Computed values

Q: What does r2SCAN+rVV10 give for Pt2S6V [#148] (NSP calculation)?
A: The computed band gap is 0.00 eV.

Task: estimate the PET-OMAD-S (machine-learned potential) result for InTe2 [#12].
Answer: volume 30.2 Å³/atom

Task: estimate the PBEsol result for BInN2 [#156] (with the lattice vectors of GaBN2).
Answer: mh* (harmonic average over directions) 0.643 m₀

Q: What does LDA give for C3Cl3N3 [#15] (under an applied pressure of 4 GPa)?
A: The mh* (harmonic average over directions) is 1.477 m₀.

Q: What does vdW-DF3-opt1 give for HfN4ScZr2 [#10]?
A: The formation energy per atom is -2.12 eV/atom.

Q: What does r2SCAN give for BiCo2MgO6 [#146] (under an applied pressure of 16 GPa)?
A: The ΔV/V0 is -7.189 %.

Q: What does r2SCAN give for MgCo6GaC2 [Fm-3m] (+3% uniaxial strain along [111])?
A: The D(E) averaged from about 0.2 eV below to about 0.2 eV above EF is 0.476 states/eV per atom, the spin polarisation near the Fermi level is 19.81 % and the maximum local spin moment is 0.994 μ_B.

Task: estimate the PBEsol result for La4PSeTe2 [#10].
Answer: formation energy per atom -1.75 eV/atom

Task: estimate the LDA result for IrAlO4 [I41md].
Answer: volume 9.5 Å³/atom

Q: What does LDA give for BaSnF6 [Fm-3m] (-0.8% biaxial strain in the (111) plane)?
A: The computed band gap is 5.70 eV.

Task: estimate the r2SCAN+D3(BJ) result for MoNbSSe5W [#8] (under biaxial strain of +1.2% in the (001) plane).
Answer: D(E) averaged from about 0.2 eV below to about 0.2 eV above EF 0.320 states/eV per atom, strain energy 3.663 meV atom⁻¹ and mean in-plane stress σ∥ (positive = tensile) 2.566 GPa

Q: What does WC give for Nb4W5 [#164]?
A: The volume is 16.4 Å³/atom.

Task: estimate the PET-OMat-S+D3(BJ) (machine-learned potential) result for C4CoHgN4Se4 [#82] (under biaxial strain of +1.6% in the (001) plane) (remark: doubtful: it relaxed to a cell whose proportions differ from the given one's by over 8%).
Answer: volume 21.1 Å³/atom
Experimentally, unstrained C4CoHgN4Se4 (I-4) has a volume of 21.00 Å³/atom (213 K, diffraction).

Q: What does r2SCAN+rVV10 give for PtW8 [#139]?
A: The volume is 15.8 Å³/atom.

Q: What does r2SCAN give for Cs2AgRhF6 [Fm-3m]?
A: The median ħω of optical transitions is 10.12 eV.

Task: estimate the OFR2 result for CCrGaV [#156] (ordered, space group P3m1, 17% unlike pairs) (remark: doubtful: it includes the strain energy of another functional's geometry).
Answer: relative energy vs. P63mc ordering -0.007 meV atom⁻¹

Q: What does PBEsol give for HfMgN2 [#156] (under biaxial strain of -1% in the (11-20) plane)?
A: The strain energy is 2.951 meV atom⁻¹ and the mean in-plane stress σ∥ (positive = tensile) is -3.902 GPa.

Task: estimate the HSE06 result for F6NiSr2 [#164].
Answer: formation energy per atom -3.47 eV/atom

Task: estimate the GAM result for Al12CoNi [#2].
Answer: volume 14.5 Å³/atom

Q: What does optB88-vdW give for Mn3Ni2PdPt2 [#47]?
A: The total magnetic moment per atom is 1.58 μ_B/atom.

Q: What does PBEsol give for AuCa2ClO2 [#166] (under biaxial strain of -1% in the (0001) plane) (remark: doubtful)?
A: The mh* (harmonic average over directions) is 7.083 m₀.

Task: estimate the r2SCAN result for LaNiNb2O7F [P4/mmm].
Answer: theoretical density 4.945 g/cm³, average nearest-neighbor distance 2.043 Å, cell length a 3.803 Å, cell length c 11.95 Å and mean F-site bond distance (CN = 4) 2.689 Å

Q: What does r2SCAN+D3(BJ) give for O11Sc2Si4 [#2]?
A: The maximum distance from Sc to its first-shell neighbors is 2.086 Å.

Task: estimate the PBEsol result for CoIn5Pd4 [#123].
Answer: total magnetic moment per atom 0.05 μ_B/atom